Calculated properties

BiLi₂K (space group Pmmn, #59) / hybrid DFT (HSE06) / volume 29.0 Å³ per atom
TlHgSbTe3 (space group Cmc21) / hybrid DFT (HSE06) / calculated band gap 0.72 eV
Fe₂CdS₄ (space group I4̄, #82) / DFT (r2SCAN) / formation energy -0.58 eV per atom
cubic CrAgCs₂Cl₆ / r2SCAN+U+rVV10 / largest atomic moment 2.80 μB / magnetisation 0.00 T / lead of parallel spins over the best other order -5 meV per magnetic atom
nickel(IV) fluoride (space group Cmce, #64), NSP calculation / DFT (r2SCAN) / density 4.06 g/cm³ / cohesive energy 3.15 eV/atom / states at Fermi level 0.58 per eV per atom
VLiN₂ (space group R3m, #160) / DFT (r2SCAN) / largest atomic moment 0.21 μB / magnetisation 0.06 T / size of the spin polarisation at Fermi level 73 % / lead of parallel spins over the best other order 0.0 meV per magnetic atom
AuLuGe (space group P6₃mc, #186) / DFT (r2SCAN) / density 11.55 g/cm³ / energy above competing phases 51 meV/atom / cohesive energy 4.65 eV/atom / states at Fermi level 0.078 per eV per atom
KCsH₂ (space group P6₃/mmc, #194), start: HSE06 / GW (G0W0@HSE06) / calculated band gap 5.29 eV
KPbF3 (space group R3c) / hybrid DFT (HSE06) / calculated least direct gap 5.75 eV
VLiCl₃ (space group R3c, #161) / DFT (r2SCAN) / magnetic moment 0.60 μB per atom
NiAs-type iron mononitride, double counting: fixed, kelvin: 600 / PBEsol+DMFT at 600 K with a fixed double counting, paramagnetic / paramagnet's gap by DMFT 0.0 eV / mass enhancement by DMFT 3.5 / electronic heat capacity coefficient γ by DMFT, per formula unit 55.9 mJ/(mol K²) / paramagnet's largest lasting local moment along one axis by DMFT 1.6 μB / largest instantaneous local moment along one axis by DMFT 2.29 μB
CoCl2 (space group P42/nmc) / DFT (r2SCAN) / magnetic moment 0.00 μB per atom
FeZnOCl₃ (space group P4̄m2, #115), transition: Néel / r2SCAN+U+rVV10 fit to orders, mean field / mean-field Néel temperature by the fit to orders 537 K
lutetium orthoborate (space group Pnma, #62) / DFT (r2SCAN) / volume 10.2 Å³ per atom; vs observed: LuBO3 (R-3c): volume 11.31 Å³/atom (diffraction)
platinum disulphide (space group C2/m, #12) / r2SCAN+D4 / volume 19.0 Å³ per atom; vs observed: PtS2 (P-3m1): volume 18.26 Å³/atom (diffraction)
AlCsGeSe₄ (space group I222, #23) / DFT (PBE) / magnetic moment 0.00 μB per atom
PtZnF₆ (space group R3̄, #148) / hybrid DFT (HSE06) / calculated least direct gap 4.32 eV / density 5.96 g/cm³ / energy above competing phases -96 meV/atom; vs observed: density 6.31 g/cm³ (LiSbF6 type, powder)
Na3Cr4F12 (space group R-3) / r2SCAN+U / largest atomic moment 3.12 μB / magnetisation 0.71 T / lead of parallel spins over the best other order 7 meV per magnetic atom
HfCeGeH (space group P4/nmm, #129) / DFT (PBE) / largest atomic moment 0.38 μB / magnetisation 0.00 T / size of the spin polarisation at Fermi level 0.0 % / lead of parallel spins over the best other order -3 meV per magnetic atom
V₃O₄ (space group P1̄, #2) / r2SCAN+U / spin polarisation of a current along its best direction 0.0 % / largest altermagnetic splitting 0.00 eV / mean altermagnetic splitting 0.000 eV
Ni₃CaGe₂ (space group P6/mmm, #191) / DFT (r2SCAN) / formation energy -0.44 eV per atom
LuAuO2 (space group R-3m) / r2SCANh / magnetic moment 0.00 μB per atom
Be₂NiLuSi (space group I4mm, #107) / DFT (r2SCAN) / density 6.96 g/cm³ / energy above competing phases 163 meV/atom / cohesive energy 4.66 eV/atom / states at Fermi level 0.37 per eV per atom
Sn₂MgCa₂Sr (space group I4̄2d, #122) / hybrid DFT (HSE06) / calculated least direct gap 1.15 eV